| compound | space group | experiment | functional | cell volume per atom [A^3/atom] |
|---|---|---|---|---|
| alpha-magnesium hydride | - | volume = 10.27 Å³/atom (diffraction) | r2SCANh | 10.0 |
| tricalcium tungstate | P2$_{1}$/c, No. 14 | volume = 12.91 Å³/atom (diffraction) | BLYP | 13.5 |
| Cr3Ir | Pm-3n | volume = 12.71 Å³/atom (diffraction) | vdW-DF3-opt2 | 12.4 |
| lead chromate | P2$_{1}$/c, No. 14 | volume = 14.67 Å³/atom (diffraction) | vdW-DF2 | 16.1 |
| B1 thorium monocarbide | - | - | DFT-r2SCAN | 19.3 |
| α-molybdenum(VI) oxide | - | volume = 12.69 Å³/atom (diffraction) | rVV10 | 12.9 |
| hafnium nickel tin half-Heusler | - | volume = 18.76 Å³/atom (diffraction) | DFT (LDA) | 17.9 |
| zero-dimensional perovskite Cs4PbBr6 | R-3c | volume = 42.74 Å³/atom (293 K, diffraction) | B3LYP | 47.7 |